compound  symmetry  case  measured  theory  calculated energy gap [eV]
2H-TaSe2  P63/mmc  uniaxial strain ε = -1.6% along [1-100]  unstrained TaSe2 (P63/mmc): band gap 0 eV (a metal, no gap)  HSE06+D3(BJ)  0.00
B3NP2  Imm2  +3.6% uniaxial strain along [001]  -  DD-RSH-CAM  1.55
Pd2Cu2Zn intermetallic  I4/mmm  in the unit cell of Pd2Au2Zn  -  HSE06  0.00
Sr3As2  P-3m1  -  -  WC  0.54